DFT results

rhombohedral BaTiO3 (space group R3m, #160)
functional: r2SCAN
average volume per atom: 13 Å^3/atom
lab value: volume 12.83 Å³/atom (diffraction)

GaAlPAs (space group R3m, #160), -1% biaxial strain in the (11-20) plane
functional: PET-OMAD-S (machine-learned potential)
average volume per atom: 21 Å^3/atom

MoCoNiSi3 (space group R3m), +0.8% biaxial strain in the (0001) plane
functional: PET-OMAD-S (machine-learned potential)
average volume per atom: 13 Å^3/atom

Pb2SnTiO6 (space group Fm-3m)
functional: PBEsol+U
average volume per atom: 13 Å^3/atom

cubic perovskite GeTiO3
functional: PBEsol
average volume per atom: 11 Å^3/atom

ordered ZnSe0.8Te0.2 (space group I-4m2, #119), -1% biaxial strain in the (100) plane
functional: PBE
average volume per atom: 24 Å^3/atom

CuPt-ordered In0.5Ga0.5As, +3% biaxial strain in the (0001) plane
functional: r²SCAN+D3(BJ)
average volume per atom: 26 Å^3/atom

β-NaS, -1% uniaxial strain along [0001]
functional: PBE+D3(BJ)
average volume per atom: 21 Å^3/atom
lab value: unstrained NaS (R-3m): volume 26.23 Å³/atom (diffraction)

ZrPtSi2 (space group Pmn21), +2.4% biaxial strain in the (001) plane
functional: PBEsol
average volume per atom: 16 Å^3/atom

HgSCl (space group P21/m, #11)
functional: PBE+D3(BJ)
average volume per atom: 25 Å^3/atom

Mo2SSe3 (space group P3m1), +1.5% biaxial strain in the (0001) plane
functional: GFN1-xTB (tight binding)
remark: doubtful: it relaxed to a cell whose proportions differ from the given one's by over 8%
average volume per atom: 20 Å^3/atom

Sc2AuSn (space group F-43m)
functional: r2SCAN
average volume per atom: 21 Å^3/atom